PBEsol run on Nb4ZnC2As [P-6m2], +0.75% biaxial strain in the (0001) plane finished: calculated band-gap energy = 0.00 eV
DD-RSH-CAM run on cubic BaSrCrNbO6 [No. 216], AFM stacking of FM (111) layers finished: net spin moment = 0.00 Bohr magnetons per atom
HSE06 run on cubic IrNi [No. 221] finished: DOS within ~0.2 eV of E_F = 0.688 states/eV per atom, ⟨v_F⟩ = 6.009 10⁵ m/s
r2SCAN run on FePt2Ni [P4/mmm] finished: net spin moment = 1.19 Bohr magnetons per atom
TPSSh run on rhombohedral CaSnO3 (calcium metastannate) [No. 148], (0001)-plane biaxial strain: -3% finished: calculated direct band gap = 4.865 eV
PBEsol run on monoclinic ordered In0.8Al0.2P0.4Sb0.6 [No. 5] finished: calculated direct band gap = 0.283 eV
DD-r2SCANH run on monoclinic C7H5BrO2 [No. 4] finished: calculated direct band gap = 4.304 eV
r2SCAN+rVV10 run on monoclinic K2Ge2Se5 [No. 14] finished: atomic volume = 31.0 Å³ per atom [lab value: volume = 31.09 Å³/atom (100 K, diffraction)]
r2SCAN run on CaLu3Se4 [Cmmm] finished: atomic volume = 22.8 Å³ per atom
TPSS run on hexagonal AuS (gold monosulfide) [No. 194] finished: DOS within ~0.2 eV of E_F = 0.677 states/eV per atom, ⟨v_F⟩ = 4.829 10⁵ m/s
HSE06 run on Ti5Ir [C2/m] finished: DOS within ~0.2 eV of E_F = 0.973 states/eV per atom
PBEsol run on CaHg3STe3 [Amm2] finished: atomic volume = 34.2 Å³ per atom
mBEEF run on orthorhombic CaAu2GeS2Se2 [No. 18] finished: hole effective mass (harmonic mean over directions) = 0.682 mₑ
vdW-DF2 run on monoclinic GeO2 (germanium(IV) oxide) [No. 12] finished: calculated direct band gap = 3.416 eV [lab value: GeO2 (rutile, P42/mnm): band gap = 4.68 eV]
PBEsol run on tetragonal Pb4SnS4Te [No. 107], uniaxial ε_[100] = +1%, ε_⊥ = 0 finished: strain energy per atom = 0.580 meV per atom, applied uniaxial stress (σ > 0 for tension) = 0.750 GPa
rev-vdW-DF2 run on orthorhombic HIrS2 [No. 31] finished: calculated direct band gap = 0.616 eV